Within r2SCAN meta-GGA, TiRu7 (Cmm2, #35) is found to have a calculated density of 11.43 g/cm^3, a mean nearest-neighbour distance of 2.634 angstrom, an a of 5.449 angstrom, a unit-cell parameter b of 8.614 angstrom, a lattice parameter c of 4.674 angstrom and a mean distance d_avg of the 12 nearest atoms from the Ti site of 2.690 angstrom.

SrPdSb (P6_3/mmc, #194) was studied in optB88-vdW, where its average volume per atom equals 27.5 Å3/atom.

Within r2SCAN meta-GGA, K2Li4BiAs (Pmm2, #25) is found to have a reciprocal of the direction-averaged inverse hole effective mass of 0.309 mₑ, a maximum zone-centre phonon frequency ω_max of the modelled cell of 428.8 cm^-1 and a ΔH_mix relative to KLi2Bi (Pmmn) and KLi2As (Pmmn) of 12.51 meV per atom.

Within r2SCAN meta-GGA, CsScCdBr6 (P312, #149) is found to have a static k value of 7.1.

Within PBEsol+D3, BSi2P (I-42d, #122) (at a pressure of 4 GPa) is found to have an average volume per atom of 14.8 Å3/atom.

SiGe9 (I-4m2, #119) (uniaxial strain ε = +0.8% along [110]) was studied in HSE06 hybrid DFT (remark: without LO-TO splitting), where its highest phonon wavenumber at q = 0 (without LO–TO splitting) equals 402 cm^-1.

Within r2SCAN+rVV10, Mo2SSe2Te (P3m1, #156) is found to have a calculated density of 6.680 g/cm^3, a mean nearest-neighbour distance of 2.532 angstrom, an a of 3.336 angstrom, a lattice parameter c of 13.14 angstrom and a mean distance d_avg of the 6 nearest atoms from the Mo site of 2.563 angstrom.

Within r2SCAN meta-GGA, CuIn (P6_3/mmc, #194) is found to have a density of electronic states g(E) within roughly 0.2 eV on either side of the Fermi level of 0.431 states/eV per atom and a mean magnitude of the group velocity on the Fermi surface of 10.37 10⁵ m/s.

In the lab, CdF2 (Fm-3m) shows a band gap of 7.8 eV (an indirect gap, at an unstated temperature). Within HSE06+D3(BJ), fluorite CdF2 (Fm-3m) is found to have a theoretical bandgap energy of 5.08 eV.

SrSnSSe (P4/mmm, #123) was studied in r2SCAN meta-GGA, where its average volume per atom equals 27.8 Å3/atom.

Experiment gives unstrained CdGeAs2 (I-42d) a band gap of 0.57 eV. chalcopyrite CdGeAs2 (uniaxial strain ε = +1.5% along [110]) was studied in DFT (PBEsol), where its theoretical bandgap energy equals 0.00 eV.

Within DFT-LDA, Ag2GaBSSe3 (P1, #1) is found to have an average electron effective mass of 0.14 mₑ.